{"formula": "ScIn3S6", "sg": "R3, rhombohedral", "case": "Ti-on-In substitution (site 1 of 3), 1 in 12", "xc": "GGA-PBEsol", "remark": "doubtful: the moment doesn't fit the electron count, so bands are partly filled on this k-mesh", "net spin moment of the cell [μB]": 0.750, "largest spin moment on one atom [μB]": 0.433}
{"formula": "In2ZrTe3", "sg": "C2/m, monoclinic", "xc": "DFT-LDA", "energy of formation [eV per atom]": -0.52}
{"formula": "HfTaSn2S8", "sg": "C2/m", "case": "Ge substituting for Sn, 1 in 4", "xc": "rVV10", "density of states within about 0.4 eV of the Fermi level [states/eV per atom]": 0.264}
{"formula": "ordered Sn0.75Ge0.25O2", "sg": "Immm, orthorhombic", "case": "neutral Li in an interstitial position, 24-atom cell, from the pure elements", "xc": "WC", "remark": "doubtful: it includes the strain energy of another functional's geometry", "defect formation energy [eV]": -0.68}
{"formula": "In3Ga2P2As3", "sg": "Cm", "xc": "MACE-MPA-0 (machine-learned potential)", "shear modulus (Hill average) [GPa]": 27.78, "Young's modulus (Hill average) [GPa]": 72.34, "Poisson's ratio (Hill average)": 0.302, "Vickers hardness (empirical estimate) [GPa]": 4.195, "longitudinal speed of sound in a polycrystal [km/s]": 4.455, "transverse speed of sound in a polycrystal [km/s]": 2.373}
{"formula": "CaCu2In", "sg": "Pmma", "case": "neutral O interstitial, 32-atom cell, from the pure elements", "xc": "r²SCAN+D4", "defect formation energy [eV]": -3.34}
{"formula": "AgNCO", "sg": "P21/m, monoclinic", "xc": "rVV10", "volume [Å³ per atom]": 15.0, "lab value": "volume 14.89 Å³/atom (diffraction)"}
{"formula": "WSSe", "sg": "Pnma", "case": "sheet, 1 layer", "xc": "r²SCAN+D3(BJ)", "hole mass (harmonic mean over directions) [m_e]": 0.410}
{"formula": "BaTiSe3", "sg": "P3m1", "case": "(11-20) surface, 4.5 Å film", "xc": "HSE", "electron affinity [eV]": 3.04}
{"formula": "K2CuCoH6", "case": "(11-20) film, about 11 Å thick (on the ordered crystal's own axes), with Cl for the outermost H", "xc": "HSE", "electron affinity [eV]": 4.37}
{"formula": "Hf2ZrNb2S10", "sg": "P3m1, trigonal", "case": "vanadium-on-Nb substitution (site 1 of 2), 1 in 6", "xc": "HSE06+D3(BJ)", "density of states within about 0.4 eV of the Fermi level [states/eV per atom]": 0.127, "spin polarisation near the Fermi level [%]": 17.46, "net spin moment of the cell [μB]": 5.966, "largest spin moment on one atom [μB]": 2.258}
{"formula": "TaNb3SeS11", "sg": "Pm, monoclinic", "xc": "r²SCAN+D3(BJ)", "reflectance at 589 nm [%]": 41.78, "refractive index at 589 nm": 4.337, "extinction coefficient at 589 nm": 1.147, "refractive index at 193 nm": 1.743, "extinction coefficient at 193 nm": 2.290}
{"formula": "SrCuCo2F8", "sg": "Cmmm", "case": "(010) surface, 3.6 Å film", "xc": "HSE", "largest spin moment on one atom [μB]": 2.735}
{"formula": "Fe2Co3", "case": "(0001) film, about 8 Å thick ({111} on the underlying cubic axes), with Ni for the outermost Co", "xc": "HSE", "computed band gap [eV]": 0.00}
{"formula": "WMoIrRh", "sg": "Pmmm", "case": "neutral Ir vacancy, 32-atom cell, from the pure elements", "xc": "GGA-PBEsol", "defect formation energy [eV]": 4.10}
{"formula": "wurtzite-kesterite copper zinc silicon sulfide", "case": "Ag-on-Cu substitution (site 2 of 2), 1 in 8", "xc": "DSH", "computed widest gap near the Fermi level [eV]": 3.588, "computed gap between filled and empty levels [eV]": 3.588, "lab value": "undoped Cu2ZnSiS4 (α, orthorhombic): band gap 3.04 eV"}
{"formula": "gallium tantalate (GaTaO4)", "sg": "Pbcn, orthorhombic", "case": "(010)-oriented surface, 5.8 Å film", "xc": "r²SCAN+D3(BJ)", "computed band gap [eV]": 4.35, "lab value": "bulk GaTaO4 (P2/c): band gap 4.61 eV (powder, diffuse reflectance)"}
{"formula": "PtTe", "sg": "R-3m, rhombohedral", "xc": "optB88-vdW", "density of states within about 0.4 eV of the Fermi level [states/eV per atom]": 0.458}
{"formula": "BaSr2Au6", "case": "(10-10) film, about 7 Å thick ({11-20} on the underlying hexagonal axes), with Ag for the outermost Au", "xc": "r²SCAN", "work function [eV]": 3.47}
{"formula": "In7Te10", "sg": "R32, rhombohedral", "case": "S-on-Te substitution (site 2 of 5), 1 in 20", "xc": "DD-RSH-CAM", "computed widest gap near the Fermi level [eV]": 1.766, "computed gap between filled and empty levels [eV]": 1.766}
{"formula": "lutetium cobaltite perovskite", "sg": "Pnma, orthorhombic", "xc": "r²SCAN", "volume [Å³ per atom]": 10.0, "lab value": "volume 10.01 Å³/atom (diffraction)"}
{"formula": "(11-20)-oriented MgCdSTe surface", "sg": "R3m, rhombohedral", "case": "8.6 Å film", "xc": "N12", "ionization potential [eV]": 5.25}
{"formula": "(010)-oriented CuGeNO surface", "sg": "Pmc21, orthorhombic", "case": "13.5 Å film", "xc": "HSE", "ionization potential [eV]": 6.23}
{"formula": "(001)-oriented Ti3Zn2N surface", "sg": "P4132, cubic", "case": "5.1 Å film", "xc": "HSE", "density of states within about 0.2 eV of the Fermi level [states/eV per atom]": 0.660}
{"formula": "Bi4Fe8SO17", "sg": "Pm", "xc": "r²SCAN+rVV10", "remark": "not the ground state", "largest spin moment on one atom [μB]": 4.071}
{"formula": "(110)-oriented MgLaAgIn surface", "sg": "F-43m, cubic", "case": "7.7 Å film", "xc": "r²SCAN+SOC", "surface energy [J/m²]": 0.83}
{"formula": "Cu5Ge", "sg": "C2/m, monoclinic", "xc": "GGA-PBEsol", "density of states within about 0.2 eV of the Fermi level [states/eV per atom]": 0.300, "shear modulus (Hill average) [GPa]": 45.25, "Young's modulus (Hill average) [GPa]": 123.8, "Poisson's ratio (Hill average)": 0.368, "longitudinal speed of sound in a polycrystal [km/s]": 4.876, "transverse speed of sound in a polycrystal [km/s]": 2.231}
{"formula": "Hf4TiSSe9", "case": "neutral Hf vacancy (site 1 of 4) in a sheet, 30-atom cell", "xc": "r²SCAN", "remark": "doubtful: the moment doesn't fit the electron count, so bands are partly filled on this k-mesh", "net spin moment of the cell [μB]": 0.667, "largest spin moment on one atom [μB]": 0.457}
{"formula": "Zr3Ga5", "sg": "Cmcm", "case": "(110) surface, 11.0 Å film", "xc": "r²SCAN+SOC", "density of states within about 0.2 eV of the Fermi level [states/eV per atom]": 0.560}
{"formula": "LaPt2ZnSi", "sg": "P4/nmm, tetragonal", "xc": "vdW-DF2", "density of states within about 0.2 eV of the Fermi level [states/eV per atom]": 0.746}
{"formula": "Co5Ge3", "sg": "P63/mcm", "xc": "HSE", "remark": "doubtful: it includes the strain energy of another functional's geometry", "energy of formation [eV per atom]": -0.07}
{"formula": "BeCd3Te4", "sg": "P-43m, cubic", "xc": "PET-MAD-S 1.6 (machine-learned potential)", "volume [Å³ per atom]": 31.5}